First-principles data

| crystal | space group | system | theory | remark | result | expt. |
|---|---|---|---|---|---|---|
| tetragonal ZrVN2 | P4/mmm | - | DFT (PBE) | not the ground state | density 6.548 g/cm³; mean nearest-neighbour (NN) spacing 2.209 Å; lattice constant a 3.124 Å; c 4.422 Å; mean distance d_avg of the 6 nearest atoms from the Zr site 2.210 Å | - |
| cubic Mo | Fm-3m | - | r2SCAN meta-GGA | - | volume per atom 15.9 Å³ per atom | Mo (Im-3m): volume = 15.59 Å³/atom (diffraction) |
| cubic AlCu | Pm-3m | - | PET-OMAD-S (machine-learned potential) | - | formation energy from the elements -0.16 eV/atom | AlCu (C2/m): formation enthalpy = -9.5 kcal/mol, or -0.206 eV/atom (298 K) |
| orthorhombic HfZrNb2N4 | Pmmm | - | DFT (PBE) | - | formation energy from the elements -1.36 eV/atom | - |
| trigonal Si2GeSn | P3m1 | at 1 GPa | LDA+SOC | without LO-TO splitting | highest optical phonon frequency at Γ 456 cm^-1 | - |
| NaTi2CAs | P4mm | -2.4% uniaxial strain along [100] | MACE-MPA-0 (machine-learned potential) | - | strain energy 2.107 meV atom⁻¹; σ_uniaxial (tensile > 0) -1.359 GPa | - |
| trigonal MgCdZnS3 | P3m1 | - | DFT (PBEsol) | - | total (electronic + ionic) dielectric constant 8.6 | - |
| trigonal Cd2OS | P3m1 | biaxial ε∥ = +2.4%, (0001) plane | DFT (PBEsol) | - | perpendicular strain ε⊥ along the (0001) normal -2.498 % | - |
| trigonal Ge3Si | P3m1 | biaxial ε∥ = +1.5%, (0001) plane | Tersoff (force field) | without LO-TO splitting | highest optical phonon frequency at Γ 422 cm^-1 | - |
| hexagonal AsTe | P63/mmc | initially NiAs-type | DFT (PBE) | - | DOS within ~0.2 eV of EF 0.608 states/eV per atom; mean Fermi velocity ⟨vF⟩ 8.440 10⁵ m/s | - |
| tetragonal TiMo2 | I4/mmm | - | DFT (PBE) | - | density 8.373 g/cm³; mean nearest-neighbour (NN) spacing 2.707 Å; lattice constant a 3.146 Å; c 9.606 Å; mean distance d_avg of the 8 nearest atoms from the Ti site 2.777 Å | - |
| Bi3AsSe6 | - | nanosheet, uniaxial ε = +1.2% along the shortest lattice translation | PET-MAD-S 1.6 (machine-learned potential) | - | strain energy 0.642 meV atom⁻¹; σ2D (uniaxial, tensile positive) 0.611 N/m | - |